Computed values

Q: What does r2SCAN give for PdAuIn4 in P4/mmm?
A: The lattice constant a is 4.542 Å, the lattice constant c is 6.586 Å, the density is 9.323 g/cm³ and the mean distance to the nearest neighbour is 2.783 Å.

Q: What does r2SCAN give for Mn₃Nb₂Si in R-3m?
A: The lattice constant a is 4.880 Å, the lattice constant c is 11.89 Å, the density is 7.694 g/cm³ and the mean distance to the nearest neighbour is 2.572 Å.

Task: estimate the HSE06 result for AlB₂As₃ in Cm.
Answer: lattice constant a 6.178 Å, lattice constant b 3.567 Å, lattice constant c 8.988 Å, density 4.584 g/cm³, mean distance to the nearest neighbour 2.127 Å and mean distance from As to its 3 nearest neighbours 2.177 Å

Q: What does r2SCAN give for HgN₂ in C2/m?
A: The lattice constant a is 3.562 Å, the density is 4.828 g/cm³, the mean distance to the nearest neighbour is 1.872 Å and the β of the conventional cell is 96.48 °.

Task: estimate the r2SCAN result for ordered SrMgSi₀.₅Ge₀.₅ in P4mm (-0.75% axial strain in the [110] direction).
Answer: lattice constant a 4.528 Å, lattice constant c 7.574 Å, density 3.471 g/cm³, mean distance to the nearest neighbour 2.973 Å, shortest distance from Sr to its first shell of neighbours 3.318 Å and longest distance from Sr to its first shell of neighbours 3.438 Å

Q: What does r²SCAN+D3(BJ) give for GaCl₂Br in C2/m (P = 6 GPa)?
A: The lattice constant a is 11.01 Å, the lattice constant b is 6.318 Å, the lattice constant c is 6.563 Å, the density is 3.892 g/cm³, the shortest distance from Br to its first shell of neighbours is 2.246 Å and the longest distance from Br to its first shell of neighbours is 2.246 Å.

Q: What does r2SCAN give for ordered In₀.₂₅Ga₀.₂₅Al₀.₅P in P-42m?
A: The lattice constant a is 5.584 Å, the lattice constant c is 5.559 Å, the density is 3.472 g/cm³ and the mean distance to the nearest neighbour is 2.399 Å.

Task: estimate the r2SCAN result for In₂CuAgSe₄ in I-4.
Answer: lattice constant a 5.945 Å, lattice constant c 11.88 Å, density 5.669 g/cm³, mean distance to the nearest neighbour 2.502 Å and mean distance from Se to its 4 nearest neighbours 2.576 Å

Q: What does r2SCAN give for Al2BAs3 in P3m1?
A: The lattice constant a is 3.814 Å, the lattice constant c is 9.479 Å, the density is 4.027 g/cm³, the mean distance to the nearest neighbour is 2.270 Å, the shortest distance from As to its first shell of neighbours is 2.078 Å and the longest distance from As to its first shell of neighbours is 2.461 Å.

Q: What does r2SCAN give for In₂SrP₂ in P6₃/mmc?
A: The lattice constant a is 4.123 Å, the lattice constant c is 17.94 Å, the density is 4.769 g/cm³ and the mean distance to the nearest neighbour is 2.726 Å.
Experiment gives In2SrP2 (P63/mmc) a = 4.095, c = 17.812 Å (hexagonal layered, single crystal, quoted from earlier crystal growth work).

Q: What does PBEsol give for TaRbSCl₄ in C2 ((010) plane strained biaxially by -1%)?
A: The lattice constant a is 11.49 Å, the lattice constant b is 5.148 Å, the lattice constant c is 6.957 Å, the density is 3.827 g/cm³, the mean distance to the nearest neighbour is 2.455 Å and the shortest distance from Cl to its first shell of neighbours is 2.356 Å.

Q: What does r2SCAN give for AuYOSe in Cmme?
A: The lattice constant a is 5.588 Å, the lattice constant b is 5.620 Å, the lattice constant c is 9.580 Å, the density is 8.408 g/cm³ and the mean distance to the nearest neighbour is 2.394 Å.

Q: What does r2SCAN give for Zr3N in R-3c?
A: The lattice constant a is 5.671 Å, the lattice constant c is 15.73 Å, the density is 6.544 g/cm³ and the mean distance to the nearest neighbour is 2.266 Å.

Q: What does r2SCAN give for Tl3VO4 in Imm2 (-0.75% uniaxial strain along [100])?
A: The lattice constant a is 5.836 Å, the lattice constant b is 8.258 Å, the lattice constant c is 6.514 Å, the density is 7.702 g/cm³, the mean distance to the nearest neighbour is 2.013 Å and the shortest distance from V to its first shell of neighbours is 1.707 Å.

Q: What does r2SCAN give for SnAuNi₂ in I4/mmm?
A: The lattice constant a is 5.795 Å, the lattice constant c is 6.882 Å, the density is 12.45 g/cm³ and the mean distance to the nearest neighbour is 2.677 Å.

Q: What does r2SCAN give for Ga₂In₅AsSb₆ in R3m?
A: The lattice constant a is 4.508 Å, the lattice constant c is 77.39 Å, the density is 5.556 g/cm³ and the mean distance to the nearest neighbour is 2.720 Å.

Q: What does r²SCAN+D3(BJ) give for PbCdSeTe in P3m1 (P = 1.5 GPa)?
A: The lattice constant a is 4.298 Å, the lattice constant c is 16.07 Å, the density is 6.796 g/cm³, the mean distance to the nearest neighbour is 2.787 Å, the shortest distance from Pb to its first shell of neighbours is 2.816 Å and the longest distance from Pb to its first shell of neighbours is 3.008 Å.

Q: What does HSE06+D3 give for argon in P6₃/mmc (P = 3 GPa)?
A: The lattice constant a is 3.439 Å, the lattice constant c is 5.614 Å, the density is 2.308 g/cm³, the mean distance to the nearest neighbour is 3.438 Å and the mean distance from the Ar site to its 12 nearest neighbours is 3.438 Å.
In experiments on Ar (fcc, Fm-3m) at ambient pressure, the density is 1.771 g/cm³ (0 K).

Q: What does r2SCAN give for Sn₂BaTl₂Te₄ in C2/m (+1.5% axial strain in the [010] direction)?
A: The lattice constant a is 18.52 Å, the lattice constant b is 4.553 Å, the lattice constant c is 8.982 Å, the density is 6.389 g/cm³, the mean distance to the nearest neighbour is 3.089 Å and the shortest distance from Ba to its first shell of neighbours is 3.438 Å.

Q: What does PBEsol give for AgScLa₂ in P4mm?
A: The lattice constant a is 3.558 Å, the lattice constant c is 8.417 Å, the density is 6.711 g/cm³ and the mean distance to the nearest neighbour is 3.121 Å.

Task: estimate the r2SCAN result for LaSrPSe in R3m.
Answer: lattice constant a 4.363 Å, lattice constant c 21.53 Å, density 4.721 g/cm³, mean distance to the nearest neighbour 3.040 Å, shortest distance from Se to its first shell of neighbours 3.147 Å and longest distance from Se to its first shell of neighbours 3.168 Å

Task: estimate the r2SCAN result for ordered Ga₀.₂₅Al₀.₇₅N in Cm ((001) plane strained biaxially by -1%).
Answer: lattice constant a 11.32 Å, lattice constant b 3.094 Å, lattice constant c 5.425 Å, density 4.083 g/cm³, mean distance to the nearest neighbour 1.885 Å and shortest distance from Ga to its first shell of neighbours 1.926 Å

Q: What does r2SCAN give for AlIn₂N₃ in I-4m2 ((001) plane strained biaxially by +0.75%)?
A: The lattice constant a is 3.396 Å, the lattice constant c is 14.32 Å, the density is 6.004 g/cm³, the mean distance to the nearest neighbour is 2.043 Å, the shortest distance from N to its first shell of neighbours is 1.939 Å and the longest distance from N to its first shell of neighbours is 2.157 Å.

Q: What does r2SCAN give for θ-alumina in C2/m (-0.5% axial strain in the [010] direction)?
A: The lattice constant a is 11.83 Å, the lattice constant b is 2.895 Å, the lattice constant c is 5.619 Å, the density is 3.626 g/cm³, the mean distance to the nearest neighbour is 1.785 Å and the shortest distance from Al to its first shell of neighbours is 1.752 Å.
As measured, Al2O3 (C2/m) has a = 11.86, c = 5.63 Å (powder, X-ray diffraction, on the paper's own axes). As measured, unstrained Al2O3 (θ, monoclinic, C2/m) has a density of 3.56 g/cm³.

Q: What does r2SCAN give for Pd₂La₂Ge in Immm?
A: The lattice constant a is 4.634 Å, the lattice constant b is 5.754 Å, the lattice constant c is 8.528 Å, the density is 8.227 g/cm³ and the mean distance to the nearest neighbour is 2.833 Å.

Task: estimate the r2SCAN result for beta-gallium nitride (P = 12 GPa).
Answer: lattice constant a 4.425 Å, density 6.417 g/cm³, mean distance to the nearest neighbour 1.916 Å, shortest distance from N to its first shell of neighbours 1.916 Å, longest distance from N to its first shell of neighbours 1.916 Å and change in volume -5.291 %
When GaN (3C, F-43m) at ambient pressure is measured, a = 4.52 Å (298 K). When GaN (zincblende, F-43m) at ambient pressure is measured, the density is 6.095 g/cm³.

Q: What does PBEsol give for CuYOSe in P4/nmm?
A: The lattice constant a is 3.844 Å, the lattice constant c is 8.586 Å, the density is 6.479 g/cm³ and the mean distance to the nearest neighbour is 2.352 Å.
As measured, CuYOSe (P4/nmm) has a = 3.881, c = 8.743 Å.

Q: What does r2SCAN give for Co₂TiTa₃ in Fmm2?
A: The lattice constant a is 4.992 Å, the lattice constant b is 8.484 Å, the lattice constant c is 8.544 Å, the density is 13.01 g/cm³, the mean distance to the nearest neighbour is 2.548 Å and the mean distance from Ti to its 15 nearest neighbours is 2.954 Å.

Task: estimate the r2SCAN result for ordered Mg₀.₅Zn₀.₅S₀.₅Se₀.₅ in Pmm2 (P = 0.5 GPa).
Answer: lattice constant a 3.970 Å, lattice constant b 4.005 Å, lattice constant c 5.664 Å, density 3.700 g/cm³, mean distance to the nearest neighbour 2.406 Å and shortest distance from Se to its first shell of neighbours 2.447 Å

Q: What does r2SCAN give for SnHfO₄ in C2/c ((100) plane strained biaxially by -0.75%)?
A: The lattice constant a is 6.836 Å, the lattice constant b is 10.47 Å, the lattice constant c is 5.009 Å, the density is 8.921 g/cm³, the mean distance to the nearest neighbour is 2.021 Å and the shortest distance from O to its first shell of neighbours is 1.983 Å.

Q: What does r2SCAN give for W2IrNi in Pmm2 (-3% uniaxial strain along [100])?
A: The lattice constant a is 2.646 Å, the lattice constant b is 4.373 Å, the lattice constant c is 4.799 Å, the density is 18.50 g/cm³, the mean distance to the nearest neighbour is 2.646 Å and the shortest distance from W to its first shell of neighbours is 2.646 Å.

Q: What does r2SCAN give for CuNiRuTa in Pmmm?
A: The lattice constant a is 3.501 Å, the lattice constant b is 3.789 Å, the lattice constant c is 3.974 Å, the density is 12.73 g/cm³, the mean distance to the nearest neighbour is 2.579 Å and the shortest distance from Cu to its first shell of neighbours is 2.579 Å.